Calculated properties

Calculations on Sn₅Ge₂Si₅ [Pmm2, no. 25] with PBEsol yield a mean atomic volume of 26.1 Å3/atom.
Calculations on Zr₂SnBaO₆ [P4/mmm, no. 123] with MACE-MPA-0 (machine-learned potential) yield a mean atomic volume of 15.1 Å3/atom.
Calculations on MoNbCN [P3m1, no. 156] (+1.2% isotropic strain within the (0001) plane) with PBE yield a mean atomic volume of 11.0 Å3/atom.
Calculations on VWZr₂O₈ [Cmmm, no. 65] (-1% isotropic strain within the (001) plane) with PBEsol yield a mean atomic volume of 11.7 Å3/atom.
Calculations on Zn₅MgO₆ [P-3m1, no. 164] (uniaxially strained by -1% along [11-20]) with PET-OMAD-S (machine-learned potential) yield a mean atomic volume of 9.6 Å3/atom.
Calculations on GeC (germanium carbide) [P-6m2, no. 187] with PBEsol yield a mean atomic volume of 11.0 Å3/atom.
Calculations on LiNa₃S₄ [P-6m2, no. 187] (uniaxially strained by -3% along [0001]) with PBE yield a mean atomic volume of 20.9 Å3/atom.
Calculations on RuCoNiAl6 [P3m1] with MACE-MPA-0 (machine-learned potential) yield a mean atomic volume of 15.7 Å3/atom.
Calculations on A15 trivanadium silicide (-0.5% isotropic strain within the (111) plane) with r2SCAN yield a mean atomic volume of 12.7 Å3/atom. As measured, unstrained V3Si (Pm-3n) has a volume of 13.30 Å³/atom (diffraction).
Calculations on Ga₂Pb₂Te₅ [P-3m1, no. 164] with rVV10 yield a mean atomic volume of 31.5 Å3/atom.
With r2SCAN, we obtain for SnTi₂PbO₆ [P4/mmm, no. 123] (at 3 GPa) a mean atomic volume of 11.9 Å3/atom.
Calculations on InGa7P5As3 [Cm] (+2% uniaxial strain along [010]) with MACE-MPA-0 (machine-learned potential) yield a mean atomic volume of 22.8 Å3/atom.